Computed values

SrCaZr2O6 (Pmc21)
functional: r²SCAN
enthalpy of formation: -3.6 eV/atom

Ba2SrNSb (P4/mmm)
functional: LDA
enthalpy of formation: -1.2 eV/atom

B11 TiAu (P4/nmm)
functional: TM
enthalpy of formation: -0.4 eV/atom

SrCa2Zn2 (Cmmm)
functional: MACE-MPA-0 (machine-learned potential)
enthalpy of formation: -0.2 eV/atom

Ag3Si (Pmm2)
functional: PET-MAD-S 1.6 (machine-learned potential)
enthalpy of formation: 0.2 eV/atom

PdSnF6 (R-3)
functional: PET-MAD-S 1.6 (machine-learned potential)
enthalpy of formation: -2.1 eV/atom

MgZnSn2Se3Te (Cm)
functional: vdW-DF2
enthalpy of formation: -0.6 eV/atom

AgCdScSe3 (Cm)
functional: r²SCAN
enthalpy of formation: -1.0 eV/atom

ZrGa2 (P6/mmm)
functional: LDA
enthalpy of formation: -0.6 eV/atom

Pb4Ge3Si3 (Imm2)
functional: r²SCAN+rVV10
remark: doubtful: it includes the strain energy of another functional's geometry
enthalpy of formation: 0.3 eV/atom

SrAu2ZnSn (I-4m2)
functional: r²SCAN+SOC
enthalpy of formation: -0.6 eV/atom

InAlSb2 (Pmmn)
functional: LDA
enthalpy of formation: 0.0 eV/atom

Sc5Pd (C2/m)
functional: PBEsol
enthalpy of formation: -0.3 eV/atom

CuIrNi2Al4 (Pmm2)
functional: PBEsol
enthalpy of formation: -0.6 eV/atom

ScRhNiIn (F-43m)
functional: PET-OMat-S (machine-learned potential)
enthalpy of formation: -0.6 eV/atom

LuSc2Co3C6 (C2)
functional: r²SCAN
enthalpy of formation: -0.4 eV/atom

LiInS2 (P3m1)
functional: WC
remark: doubtful: it includes the strain energy of another functional's geometry
enthalpy of formation: -0.9 eV/atom

KLiCdS2 (P3m1)
functional: MS1
enthalpy of formation: -1.1 eV/atom

spinel CdGa2O4
functional: r²SCAN
enthalpy of formation: -1.9 eV/atom
experiment: formation enthalpy = -1356 kJ/mol (298 K, Kubaschewski's thermochemical tables)

Y3HfAl8 (P3m1)
functional: AM05
remark: doubtful: it includes the strain energy of another functional's geometry
enthalpy of formation: -0.5 eV/atom

ZrHfSe4 (C2/m)
functional: rVV10
enthalpy of formation: -1.3 eV/atom

ZrRuAuZn (I-4m2)
functional: AM05
enthalpy of formation: -0.4 eV/atom

Rb4H2O2BrCl (Pm)
functional: PBEsol
enthalpy of formation: -1.6 eV/atom

MoPtGe (P21/m)
functional: HSE06
enthalpy of formation: -0.3 eV/atom

HfTi2SSe5 (P3m1)
functional: r²SCAN
remark: doubtful: it includes the strain energy of another functional's geometry
enthalpy of formation: -1.4 eV/atom

Ta4WMoPt2 (Amm2)
functional: r²SCAN
enthalpy of formation: -0.3 eV/atom

SrGeCl (R-3m)
functional: r²SCAN
enthalpy of formation: -1.6 eV/atom

Sr2Al2Si2PN5 (P1)
functional: TPSS
remark: doubtful: it includes the strain energy of another functional's geometry
enthalpy of formation: -1.1 eV/atom

In2GaBi3 (I-4m2)
functional: PET-OMat-S (machine-learned potential)
enthalpy of formation: 0.0 eV/atom

ellisite (Tl3AsS3) (R3m)
functional: PET-OMat-S (machine-learned potential)
enthalpy of formation: -0.3 eV/atom

NbW5Ta2 (I4/mmm)
functional: r²SCAN+SOC
enthalpy of formation: -0.1 eV/atom

NbWCN (I41md)
functional: PET-OMat-S (machine-learned potential)
enthalpy of formation: -0.3 eV/atom